Computed values

Calculations on Hf_Si in Ge3Si3N8 (space group R3) (1/6 substitution) with PBE yield an a of 9.597 Å, a lattice parameter c of 5.855 Å, an average nearest-neighbor distance at the 4-coordinate dopant site of 2.044 Å and a relative change in mean atomic volume of 4.032 %. Calculations on As substituting for Se in PtSeTe (space group P3m1) (1 in 9) with PBE+D3(BJ) yield an a of 3.921 Å, a lattice parameter c of 4.888 Å, an average nearest-neighbor distance at the 3-coordinate dopant site of 2.558 Å and a relative change in mean atomic volume of -0.363 %. Calculations on Al_Sn in β-tin (space group I41/amd) (x_Al = 3.12%) with PBE yield an a of 5.913 Å, a lattice parameter c of 3.213 Å, an average nearest-neighbor distance at the 6-coordinate dopant site of 2.971 Å and a relative change in mean atomic volume of -1.061 %. With PBE, we obtain for Ga_Zn in intermetallic Pt6ZnSn (space group P4/mmm) (1/4 substitution) an a of 5.652 Å, a lattice parameter c of 3.994 Å, an average nearest-neighbor distance at the 12-coordinate dopant site of 2.807 Å and a relative change in mean atomic volume of 0.090 %. Calculations on the barium calcium fluoride BaCa2F6 (space group P-3m1) with PBEsol yield an a of 4.034 Å, a lattice parameter c of 9.787 Å, a D_calc of 3.990 g cm⁻³, a nearest-neighbor distance averaged over all atoms of 2.354 Å and a smallest interatomic separation of 2.273 Å. Calculations on Mg substituting for Cu (site 1 of 2) in Cu2InGaSe4 (space group I-4) (1 in 8) with PBEsol yield an a of 5.721 Å, a lattice parameter c of 11.45 Å, an average nearest-neighbor distance at the 4-coordinate dopant site of 2.573 Å and a relative change in mean atomic volume of 2.611 %. With PBE, we obtain for GeSi4C5 (space group Cm) an a of 10.39 Å, a unit-cell parameter b of 3.136 Å and a lattice parameter c of 7.674 Å. With PBE+D3(BJ), we obtain for 4H-SnSe2 (space group P63mc) an a of 3.839 Å, a lattice parameter c of 12.02 Å, a D_calc of 5.990 g cm⁻³, a nearest-neighbor distance averaged over all atoms of 2.732 Å and a mean layer spacing of 6.009 Å. Measurements on SnSe2 (trigonal, P-3m1) find a density of 6.01 g/cm³. Calculations on Cd_Hg (site 2 of 2) in zinc mercury sulfide ZnHgS2 (space group Cm) (1/9 substitution) with PBE yield an a of 6.984 Å, a unit-cell parameter b of 12.11 Å, a lattice parameter c of 6.603 Å, an average nearest-neighbor distance at the 4-coordinate dopant site of 2.587 Å and a relative change in mean atomic volume of -0.180 %. With PBEsol, we obtain for the niobium vanadium oxide NbV3O8 (space group Cmmm) an a of 6.492 Å, a unit-cell parameter b of 6.524 Å and a lattice parameter c of 5.773 Å. With PBE, we obtain for the sodium tin arsenide NaSn2As2 (space group R-3m) an a of 4.060 Å and a lattice parameter c of 28.05 Å. In experiments on NaSn2As2 (R-3m), a = 4.004, c = 27.594 Å (trigonal layered, SnAs bilayers, hexagonal setting, powder XRD). Calculations on the hafnium nitride Hf4N3 (space group I4/mmm) with PBE yield an a of 4.532 Å, a lattice parameter c of 9.127 Å, a D_calc of 13.39 g cm⁻³, a nearest-neighbor distance averaged over all atoms of 2.232 Å and a smallest interatomic separation of 2.185 Å. Calculations on Hg_In in Al2In2As3P (space group Fmm2) (x_Hg = 10%) with r2SCAN yield an a of 8.188 Å, a unit-cell parameter b of 8.250 Å, a lattice parameter c of 11.74 Å, an average nearest-neighbor distance at the 4-coordinate dopant site of 2.609 Å and a relative change in mean atomic volume of -0.138 %. With PBEsol, we obtain for GaIn7AsSb7 (space group P1) an a of 4.535 Å, a unit-cell parameter b of 7.873 Å and a lattice parameter c of 15.01 Å. Calculations on Si5C4Ge (space group Cm) with PBE yield an a of 10.85 Å, a unit-cell parameter b of 3.187 Å and a lattice parameter c of 8.067 Å. Calculations on Sn_Cd in intermetallic Na2CdPb (space group F-43m) (1/8 substitution) with r2SCAN yield an a of 7.405 Å, an average nearest-neighbor distance at the 8-coordinate dopant site of 3.277 Å and a relative change in mean atomic volume of 1.593 %. Calculations on Br_Se (next to 3 Mg and 3 Zn) in magnesium zinc selenide Mg3ZnSe4 (space group R-3m) (x_Br = 6.25%) with PBEsol yield an a of 3.844 Å, a lattice parameter c of 37.51 Å, an average nearest-neighbor distance at the 6-coordinate dopant site of 2.846 Å and a relative change in mean atomic volume of 1.218 %. With PBEsol, we obtain for Zn_In in intermetallic HgIn (space group R-3m) (+2.4% biaxial strain in the (0001) plane, 1/16 doping) an a of 3.683 Å, a lattice parameter c of 12.77 Å, an average nearest-neighbor distance at the 6-coordinate dopant site of 2.866 Å and a relative change in mean atomic volume of -0.601 %. Calculations on Ga substituting for Si (site 3 of 4) in HfTiSi4 (space group Amm2) (25% Ga) with PBEsol yield an a of 3.626 Å, a unit-cell parameter b of 3.628 Å, a lattice parameter c of 13.91 Å, an average nearest-neighbor distance at the 8-coordinate dopant site of 2.670 Å and a relative change in mean atomic volume of 2.234 %. With PBEsol, we obtain for As_P in WTiCP (space group R3m) (1/7 substitution) an a of 3.138 Å, a lattice parameter c of 17.66 Å, an average nearest-neighbor distance at the 6-coordinate dopant site of 2.613 Å and a relative change in mean atomic volume of 0.813 %. With PBE+D3(BJ), we obtain for As substituting for S (site 2 of 3) in Ga4SeS3 (space group P3m1) (1 in 12) an a of 3.686 Å, a lattice parameter c of 15.32 Å, an average nearest-neighbor distance at the 3-coordinate dopant site of 2.409 Å and a relative change in mean atomic volume of 0.221 %. Calculations on tungsten(VI) oxide (WO3) (space group P21/c) with PBEsol yield an a of 5.310 Å, a unit-cell parameter b of 5.265 Å, a lattice parameter c of 7.713 Å, a D_calc of 7.141 g cm⁻³, an angle between the a and c axes of the conventional cell of 90.74 deg and a mean bond length at the W site for 6-fold coordination of 1.919 Å. Measurements on WO3 (triclinic, P-1) find a density of 7.16 g/cm³. With r2SCAN, we obtain for YBa2Cu3O7 (space group Pmmm) an a of 3.813 Å, a unit-cell parameter b of 3.883 Å and a lattice parameter c of 11.62 Å. As measured, it has a = 3.82, b = 3.88, c = 11.662 Å (diffraction, on the paper's own axes). With PBE, we obtain for B_C (site 1 of 3) in SnSi4C3Ge2 (space group Cm) (x_B = 11.1%) an a of 13.04 Å, a unit-cell parameter b of 3.186 Å, a lattice parameter c of 9.369 Å, an average nearest-neighbor distance at the 3-coordinate dopant site of 1.966 Å and a relative change in mean atomic volume of 1.457 %. With PBEsol, we obtain for GeSiO4 (space group I41md) an a of 6.099 Å, a lattice parameter c of 5.568 Å, a D_calc of 5.283 g cm⁻³, a nearest-neighbor distance averaged over all atoms of 1.788 Å and a smallest interatomic separation of 1.764 Å. With PBE, we obtain for Sc2O3 (space group R-3c) an a of 5.358 Å, a lattice parameter c of 14.31 Å, a D_calc of 3.860 g cm⁻³, a nearest-neighbor distance averaged over all atoms of 2.075 Å and a smallest interatomic separation of 2.075 Å. In the lab, Sc2O3 (cubic, Ia-3) shows a density of 3.85 g/cm³. Calculations on S substituting for As (site 3 of 4) in GaAl5As6 (space group Pmm2) (1 in 24) with r2SCAN yield an a of 4.018 Å, a unit-cell parameter b of 12.00 Å, a lattice parameter c of 5.662 Å, an average nearest-neighbor distance at the 4-coordinate dopant site of 2.476 Å and a relative change in mean atomic volume of -0.430 %. With PBE, we obtain for Cd_Mg (site 2 of 2) in intermetallic Mg6AlSn (space group P-6m2) (1/18 substitution) an a of 6.248 Å, a lattice parameter c of 5.147 Å, an average nearest-neighbor distance at the 12-coordinate dopant site of 3.142 Å and a relative change in mean atomic volume of 0.093 %. With PBE, we obtain for Zr2Zn (space group I4/mmm) an a of 3.288 Å, a lattice parameter c of 11.40 Å, a D_calc of 6.678 g cm⁻³, a nearest-neighbor distance averaged over all atoms of 2.933 Å and a smallest interatomic separation of 2.933 Å. When it is measured, a = 3.3, c = 11.26 Å (MoSi2 type). Calculations on zircon-type hafnium orthosilicate with PBEsol yield an a of 6.600 Å, a lattice parameter c of 5.981 Å, a D_calc of 6.897 g cm⁻³, a nearest-neighbor distance averaged over all atoms of 1.719 Å and a smallest interatomic separation of 1.640 Å. Experiment gives it a = 6.573, c = 5.964 Å (hafnon) and a density of 7 g/cm³ (tetragonal, 298 K). With PBEsol, we obtain for Ga_Li in lithium metal (Li) (space group P-3m1) (1/72 substitution) an a of 3.048 Å, a lattice parameter c of 4.986 Å, an average nearest-neighbor distance at the 12-coordinate dopant site of 2.900 Å and a relative change in mean atomic volume of -1.627 %. Calculations on In2CS (space group R3m) with PBE yield an a of 3.851 Å and a lattice parameter c of 20.16 Å.